First-principles data

When Ta3NbS10 (Pm) is calculated with PBE, the ρ_calc is 4.569 g/cm³, the mean distance to the closest neighbouring atom is 2.368 Å, the a-axis length is 4.859 Å, the b is 4.761 Å, the c is 15.03 Å and the lattice angle β of the conventional cell is 90.01 deg.
When Ta2NbWRu4 (P4mm) is calculated with PET-MAD-S 1.6 (machine-learned potential), the minimum optical phonon frequency ω_min at the Γ point (imaginary modes negative) is 26.63 cm^-1.
When SrZnSi3 (I4mm) is calculated with PBE, the elastic stiffness constant C33 is 127.3 GPa, the elastic stiffness constant C44 is 50.61 GPa, the Poisson's ratio νH in the Hill approximation is 0.289, the longitudinal sound speed in the polycrystalline material is 5.210 km/s, the transverse acoustic velocity vT in polycrystalline form is 2.836 km/s and the Debye temperature derived from elastic moduli is 349.1 K.
Experiment gives Pb2FeTaO6 (alloy, R3m) an ordered moment of 3.08 μB (for Fe, 10 K, neutron powder diffraction). We ran optB86b-vdW+U on Pb2FeTaO6 (lead ferrotantalate) (Pmm2) (remark: not the ground state) and found that its largest local magnetic moment (spin contribution) is 4.320 Bohr magnetons.
When tetragonal pentamolybdenum trisilicide (I4/mcm) (+3% equibiaxial strain in (110)) is calculated with PBEsol, the density of electronic states g(E) within roughly 0.4 eV on either side of the Fermi level is 0.682 states/eV per atom, the ΔE vs. the undeformed cell is 34.81 meV per atom and the mean in-plane stress (negative in compression) is 12.54 GPa.
In experiments on SiC (P63mc), the band gap is 3.2 eV (2H). We ran HSE06 on 2H-SiC (P63mc) (started as wurtzite) and found that its computed band gap is 3.21 eV.
We ran PBE on an ultrathin sheet of ordered Cd0.5Zn0.5Br2 (remark: doubtful) and found that its directional harmonic mean hole mass ⟨1/mh*⟩⁻¹ is 0.973 m_0.
When SrAgSF (P4/nmm) is calculated with LAK, the electron band mass is 0.41 m_0.
When B2 TiCu (Pm-3m) is calculated with LDA, the net magnetization is 0.29 μB per atom.
When a sheet of In3Al2GaSe6 (+2.25% biaxial strain in its plane) is calculated with PBEsol (remark: doubtful), the ionization potential is 6.09 eV.
When HgSb (Pbca) is calculated with revTPSS, the density of electronic states g(E) within roughly 0.4 eV on either side of the Fermi level is 0.144 states/eV per atom.
When WO2Br2 (tungsten dibromide dioxide) (Pmma) (ε_[100] = +1%, uniaxial) is calculated with rev-vdW-DF2, the directional harmonic mean hole mass ⟨1/mh*⟩⁻¹ is 1.179 m_0, the ΔE vs. the undeformed cell is 1.559 meV per atom and the uniaxial stress (+ tensile, − compressive) is 2.120 GPa.
In the lab, unstrained GeO2 (rutile, P42/mnm) shows an optical gap of 5.35 eV (direct-allowed transition). We ran HSE06@PBE on α-cristobalite GeO2 (P41212) (+1.2% biaxial strain in the (001) plane) and found that its computed smallest direct gap is 5.284 eV.
We ran r2SCAN on rock salt vanadium(II) oxide (remark: not the ground state) and found that its density of electronic states g(E) within roughly 0.2 eV on either side of the Fermi level is 0.340 states/eV per atom, its Fermi-surface average of vF is 1.635 10⁵ m/s, its spin polarization near the Fermi level is 64.43 % and its largest local magnetic moment (spin contribution) is 2.603 Bohr magnetons.
When Sr2GaTaO6 (strontium gallium tantalate) (I4/m) (+1% (001) biaxial strain, out-of-plane dimension fixed) is calculated with PBE, the mean distance to the closest neighbouring atom is 2.139 Å, the distance from oxygen to the closest atom in its first coordination shell is 2.001 Å and the longest center-to-vertex distance in the O coordination polyhedron is 2.035 Å.
When RbAg3O2 (P-3m1) is calculated with PBE, the a-axis length is 5.782 Å, the c is 5.378 Å, the ρ_calc is 4.703 g/cm³ and the mean distance to the closest neighbouring atom is 2.343 Å.